formula; space group; system; theory; result; observed
Sn4Ge3; #12; P = 8 GPa; PBE; "longest distance from Ge to its first shell of neighbours 3.400 Å; change in volume -12.18 %"; -
Ni2CoSi6; #139; uniaxial strain ∥ [100]: +2%; revPBE; "density of states within about 0.2 eV of the Fermi level 0.178 states/eV per atom; energy relative to the unstrained cell 2.817 meV/atom"; -
MnPS3; C2/m; -0.8% biaxial strain in the (001) plane; rev-vdW-DF2; calculated band gap 0.90 eV; unstrained MnPS3 (C2/m): optical gap 2.94 eV (with localised transitions between d levels at lower energies, at 5 K)
Ca3PSb; #25; biaxially strained by -1.5% in the (010) plane; PBE; "energy relative to the unstrained cell 2.624 meV/atom; mean in-plane stress, positive in tension -0.768 GPa"; -
Cs2Ge2Cl3I3; P-4m2; on the lattice of Cs2Sn2Cl3I3; HSE06@PBE; calculated band gap 1.51 eV; -
MnTe; P63/mmc; +1.5% biaxial strain in the (11-20) plane; PBE; "mean Fermi velocity 3.330 10⁵ m/s; largest spin moment on one atom 3.845 μB"; MnTe (P63/mmc): ordered moment 4.62 μB (for Mn, at 2 K, by neutron diffraction, on a single crystal)
ZnMg2SSe2; #119; -; PBEsol0; calculated band gap 3.61 eV; -
BaFCl; F-43m; -; PBE; lowest optical phonon at the zone centre (negative if imaginary) 84.48 cm⁻¹; -
V2BiLaO8; #119; -; PBE+U; largest spin moment on one atom 0.000 μB; -
Ti8CN7; #65; +3% (001) biaxial strain, out-of-plane dimension fixed; PBEsol; density of states within about 0.4 eV of the Fermi level 0.424 states/eV per atom; -
SnAgNa2; #194; uniaxial strain ∥ [0001]: +2.25%; PBE+D3(BJ); calculated band gap 0.00 eV; -
AlBaGeH; #156; uniaxially strained by -2.25% along [0001], zero transverse strain; PBEsol; "energy relative to the unstrained cell 2.238 meV/atom; uniaxial stress, positive in tension -1.452 GPa"; -